Computed values

According to r2SCAN, CdZnSSe (space group Pmm2, #25) (+2.25% biaxial strain in the (100) plane, other dimensions held) has a calculated band-gap energy of 1.24 eV. In experiments on Cd0.5Zn0.5S0.5Se0.5 (wurtzite, P63mc), the band gap is 2.45 eV (film, 300 K, optical transmission).